DFT results

Ba₃SrZn₃Cl₁₄ [No. 157] | r2SCAN meta-GGA | V/N 25.7 Å³/atom
HfPd₅Al₄ [No. 123] | GGA-PBEsol | V/N 14.7 Å³/atom
HfO₂ [No. 60], ε_[001] = +0.75%, uniaxial | SevenNet-0 (machine-learned potential) | V/N 12.5 Å³/atom; vs experimental value: unstrained HfO2 (P21/c): volume = 11.53 Å³/atom (diffraction)
Zr₂Pd₂InBi [No. 122] | PET-OMAD-S (machine-learned potential) | V/N 21.5 Å³/atom
LaScAl₂O₆ [No. 44], -1.6% isotropic strain within the (001) plane | GGA-PBEsol | V/N 10.0 Å³/atom
Ba₂OsBiO₆ [No. 148] | r2SCAN meta-GGA | V/N 15.5 Å³/atom
Ti [No. 225] | GGA-PBEsol | V/N 16.6 Å³/atom; vs experimental value: Ti (P63/mmc): volume = 17.64 Å³/atom (diffraction)
C10H12O8 [P-1] | rVV10 | V/N 9.4 Å³/atom; vs experimental value: volume = 9.93 Å³/atom (295 K, diffraction)
AuAlSnSe₄ [No. 1] | GGA-PBEsol | V/N 25.4 Å³/atom
V₄TiC₅ [No. 166], -1% isotropic strain within the (0001) plane | GGA-PBEsol | V/N 8.8 Å³/atom
Ta4Ru [I4/m] | r2SCAN+rVV10 | V/N 16.9 Å³/atom
PtPd₃Ni₄ [No. 139] | PET-OMat-S (machine-learned potential) | V/N 13.2 Å³/atom
Y4SnWS2 [P2/m] | WC | V/N 22.8 Å³/atom
C₈H₅ClAs₄ [No. 2] | PET-OMat-S+D3(BJ) (machine-learned potential) (remark: doubtful: it relaxed to a cell whose proportions differ from the given one's by over 8%) | V/N 13.7 Å³/atom
FeS6F2 [P-1], no spin | r2SCAN+rVV10 | V/N 16.8 Å³/atom
Ga₄TaNb₃O₁₆ [No. 5], ε_[001] = -3.6%, uniaxial | PET-OMat-S+D3(BJ) (machine-learned potential) | V/N 10.7 Å³/atom
TiNb₃S₄Se₄ [No. 156], external pressure of 3 GPa | r2SCAN+D3(BJ)-ATM | V/N 19.9 Å³/atom
PbN₃Br [No. 11] | r2SCAN meta-GGA | V/N 18.3 Å³/atom
Mg₂VO₃ [No. 71], ε_[010] = -2%, uniaxial | GGA-PBEsol | V/N 9.2 Å³/atom
NpSi₂ [No. 15] | GGA-PBEsol | V/N 17.6 Å³/atom
NiAs-type IrSn, external pressure of 12 GPa | DFT-LDA | V/N 17.7 Å³/atom; vs experimental value: IrSn (P63/mmc) at ambient pressure: volume = 19.05 Å³/atom (diffraction)
Ba₂TcO₄ [No. 139] | GGA-PBEsol | V/N 14.8 Å³/atom
VSCl [No. 12], ε_[010] = -2.4%, uniaxial | r2SCAN+D3(BJ) | V/N 17.9 Å³/atom
In₃Ga₂P₂As₃ [No. 8] | r2SCAN meta-GGA | V/N 25.0 Å³/atom